DFT results

formula	space group	system	theory	remark	result	measured
Rh2NiSn	Fm-3m	(110) surface, 8.6 Å film	HSE06	-	D(E) averaged from about 0.2 eV below to about 0.2 eV above E$_{F}$ 0.307 states/eV per atom; degree of spin polarisation around E$_{F}$ 7.86 %; largest local magnetic moment (spin contribution) 1.375 μ_B	-
theta-TaN	P-6m2	Mo substituting for Ta, 1 in 18	MS1	-	D(E) averaged from about 0.4 eV below to about 0.4 eV above E$_{F}$ 0.079 states/eV per atom	-
Ti$_{6}$CoCu(100)	I4/mmm	8.4 Å thick film	r2SCAN	-	work function φ 3.93 eV	-
WMo$_{3}$Se$_{3}$Te$_{5}$	P1	V$_{\mathrm{Te}}^{0}$ defect (site 5 of 5), supercell size: 24 atoms	r2SCAN	-	calculated HOMO-LUMO gap 0.130 eV	-
Rh$_{3}$Cu(11-20)	P-6m2	4.0 Å thick film	r²SCAN+SOC	-	work function φ 4.28 eV	-
cobalt phosphoselenide(010)	Pca2$_{1}$	11.1 Å thick film	HSE06	-	surface energy 0.77 J/m^2	-
Sc2RhZn	Fm-3m	(110) surface, 6.9 Å film	PBEsol	-	work function φ 3.67 eV	-
rhombohedral BiFeO3	R3c	Au substituting for Bi, 1 in 8	r²SCAN+rVV10	-	calculated largest energy gap near the Fermi level 1.080 eV; calculated HOMO-LUMO gap 1.080 eV	-
K2SrThS4	P2/m	neutral K vacancy (site 2 of 2), 48-atom cell, from the pure elements	SevenNet-0 (machine-learned potential)	-	ΔE$_{f}$ 2.53 eV	-
Mg$_{5}$Cu$_{4}$Zn(110)	P4/mmm	8.8 Å thick film	r2SCAN	-	D(E) averaged from about 0.2 eV below to about 0.2 eV above E$_{F}$ 0.313 states/eV per atom	-
Ca2RuAgO6	R3	Sr substituting for Ca (site 1 of 2), 1 in 14	MS-B86bl	doubtful: it includes the strain energy of another functional's geometry	substitution energy 0.22 eV	-
SrNbNO$_{2}$	Ima2	-	HSE06	-	calculated largest energy gap near the Fermi level 2.630 eV; calculated HOMO-LUMO gap 2.630 eV	SrNbNO2 (alloy, I4/mcm): band gap 1.9 eV (optical absorption edge)
KCu$_{2}$NbSe$_{4}$	Pm	Sb$_{\mathrm{Se}}$ defect (next to 1 Cu and 1 Nb), 1/16 substitution	vdW-DF-cx	-	total magnetic moment per cell 1 μ_B; largest local magnetic moment (spin contribution) 0.553 μ_B	-
FeCoPtNi(100)	I-4m2	3.7 Å thick film	HISS	doubtful: it includes the strain energy of another functional's geometry	surface energy 1.46 J/m^2	-
ScPdAuAg	I-4m2	V$_{\mathrm{Pd}}^{0}$ defect, 32-atom simulation cell, with respect to the elemental phases	PET-OMat-S (machine-learned potential)	-	ΔE$_{f}$ 1.74 eV	-
Ga2SeS	R3m	neutral Se-on-Ga antisite (next to 1 Ga and 3 Se), 28-atom cell	rev-vdW-DF2	-	calculated largest energy gap near the Fermi level 0.560 eV; calculated HOMO-LUMO gap 0.000 eV	-